{"formula": "Pb₂SO₅", "sg": "C2/m, monoclinic", "case": "-2% [010] uniaxial strain", "measured": "unstrained Pb2SO5 (C2/m): volume = 15.39 Å³/atom (diffraction)", "xc": "MACE-MPA-0 (machine-learned potential)", "volume [Å³/atom]": 16.6}
{"formula": "YSc2In2N5", "sg": "Imm2", "case": "+0.8% biaxial strain in the (001) plane", "xc": "DFT (PBE)", "energy relative to the unstrained cell [meV/atom]": 1.855, "mean in-plane stress, positive in tension [GPa]": 2.837}
{"formula": "TaNb7C8", "sg": "P2/m", "case": "+2% biaxial strain in the (001) plane", "xc": "DFT (PBEsol)", "longest distance from Nb to its first shell of neighbours [Å]": 2.252, "strain normal to the (001) plane [%]": -1.417}
{"formula": "AlBN2", "sg": "P3m1", "case": "-1.2% biaxial strain in the (0001) plane", "xc": "r2SCAN meta-GGA", "theoretical smallest direct gap [eV]": 5.489}
{"formula": "Sr3CaSe4", "sg": "Cmmm", "case": "-2.4% biaxial strain in the (001) plane", "xc": "r2SCANh", "theoretical band gap [eV]": 3.04}
{"formula": "Sr₃HfTiO₇", "sg": "I4mm, tetragonal", "case": "under biaxial strain of +2% in the (110) plane, other dimensions fixed", "xc": "r2SCAN meta-GGA", "hole mass (harmonic mean over directions) [m_e]": 1.491, "energy relative to the unstrained cell [meV/atom]": 11.03, "mean in-plane stress, positive in tension [GPa]": 6.373}
{"formula": "Mg2Mn3AlSe8", "sg": "R-3m", "xc": "MACE-MPA-0 (machine-learned potential)", "formation energy [eV/atom]": -0.73}
{"formula": "neodymium oxyselenide", "sg": "P3̄m1, trigonal", "case": "-1% (0001) biaxial strain", "xc": "DFT (PBE)", "magnetic moment [μB/atom]": 1.20}